{"compound": "B2 PdCu", "method": "r²SCAN", "remark": "doubtful", "D(E) averaged from about 0.2 eV below to about 0.2 eV above E_F [states/eV per atom]": 0.573}
{"compound": "ZrHfCo₄Si₄", "space_group": "C2/m", "system": "biaxially strained by +1% in the (100) plane", "method": "PET-OMAD-S (machine-learned potential)", "strain-induced change in total energy [meV atom⁻¹]": 2.692, "average of the two in-plane principal stresses (tension taken as positive) [GPa]": 3.216}
{"compound": "Ge₇Si", "space_group": "Amm2", "system": "[001]–[100] shear strain: +4.5%", "method": "PBE", "average nearest-neighbor distance [Å]": 2.452, "distance from silicon to the closest atom in its first coordination shell [Å]": 2.435, "longest center-to-vertex distance in the Si coordination polyhedron [Å]": 2.487}
{"compound": "Al₂In₅N₇", "space_group": "R3̄m", "method": "PBE", "directional harmonic mean hole mass ⟨1/m_h*⟩⁻¹ [m_0]": 0.709}
{"compound": "wurtzite zinc sulphide", "space_group": "P6₃mc", "system": "starting prototype: wurtzite", "method": "PBEsol", "volume [A^3/atom]": 19, "expt.": "volume 19.81 Å³/atom (diffraction)"}
{"compound": "TiSnPb₂O₆", "space_group": "P4mm", "system": "uniaxially strained by +2.4% along [110]", "method": "PBE", "mean transverse strain ε_trans [%]": -0.973}
{"compound": "ScYGe", "space_group": "I4/mmm", "method": "r²SCAN", "calculated band gap E_g [eV]": 0.0}
{"compound": "B2 MnNi", "space_group": "Pm-3m", "method": "PBE", "net magnetic moment μ [μB per atom]": 2.2}